HSE06@PBE predicts that YGaAl2O6 (R32) has a theoretical min. direct gap of 4.197 eV.

HSE06@PBE predicts that GeSi3O8 (Immm) (+1.5% equibiaxial strain in (001), other strain components zero) has a theoretical min. direct gap of 5.457 eV.

PBE+D3 gives rock-salt BaTe (Fm-3m) a theoretical min. direct gap of 1.905 eV.

PBE0@PBE gives GaAl2N3 (P3m1) (+1% isotropic strain within the (0001) plane) a theoretical min. direct gap of 4.911 eV. Experimentally, GaAl2N3 (alloy, P63mc) has a band gap of 4.87 eV (film, optical transmittance and reflectance).